Computed values

Q: What does MS2 give for PtBaSb2 (No. 10)?
A: The density of states within about 0.2 eV of the Fermi level is 0.159 states/eV per atom and the mean Fermi velocity is 5.498 10⁵ m/s.

Q: What does GGA-PBEsol give for RhW (No. 123)?
A: The volume is 14.4 Å³/atom.

Q: What does r²SCAN give for wolframite-type VInO4 (remark: without LO-TO splitting)?
A: The highest zone-center phonon frequency is 827 cm-1.
In the lab, VInO4 (Cmcm) shows a highest zone-centre phonon of 918 cm⁻¹ (Raman).

Task: estimate the HSE result for AlCd2AgTe4 (No. 121) (+3% biaxial strain in the (001) plane).
Answer: calculated smallest direct gap 1.638 eV, energy relative to the unstrained cell 7.666 meV/atom and mean in-plane stress, positive in tension 1.210 GPa